Simulation summary

According to LDA, Mn2ZrSnO6 (R3) has a formation energy of -2.29 eV per atom.

According to PET-MAD-S 1.6 (machine-learned potential), TaTi₃Si₃Ge (Pmm2, #25) has a lowest optical phonon at the zone centre (negative if imaginary) of -50.53 cm⁻¹.

According to vdW-DF2, MnNiBr4 (P4/nbm) has a volume of 26.1 Å³ per atom.

According to PET-OMAD-S (machine-learned potential), Si₇C₃Ge₄ (Imm2, #44) (at 5 GPa) has a volume of 15.2 Å³ per atom.

According to LDA, Al2GaAs3 (I-4m2) (+1% biaxial strain in the (110) plane) has a hole mass (harmonic mean over directions) of 0.171 m_e, an energy relative to the unstrained cell of 1.559 meV/atom and a mean in-plane stress, positive in tension of 1.107 GPa.

According to PW91, WMoN₂ (P6̄m2, #187) has a computed band gap of 0.00 eV.

According to PBE, YSc6InN8 (C2/m) (+2.4% uniaxial strain along [001]) has a volume of 12.3 Å³ per atom.

At the PET-OMat-S (machine-learned potential) level, In₂GaAlP₄ (P4̄m2, #115) (-1% biaxial strain in the (001) plane) shows an energy relative to the unstrained cell of 1.549 meV/atom and a mean in-plane stress, positive in tension of -1.067 GPa.

According to PET-OMAD-S (machine-learned potential), TiMoN₂ (P6₃/mmc, #194) has a formation energy of -1.16 eV per atom.

According to GFN1-xTB (tight binding), boron monophosphide (P6₃/mmc, #194) (-1% uniaxial strain along [1-100]) has a volume of 15.6 Å³ per atom. As measured, unstrained BP (F-43m) has a volume of 11.68 Å³/atom (diffraction).

According to PBE, rock-salt rubidium bromide (Fm3̄m, #225) (remark: without LO-TO splitting) has a highest zone-center phonon of 76 cm⁻¹. In experiments on RbBr (Fm-3m), the highest zone-centre phonon is 88 cm⁻¹ (film, far-infrared transmission).

According to r2SCAN, Ba2CrV2O9 (P21) has a magnetic moment of 0.14 μB per atom.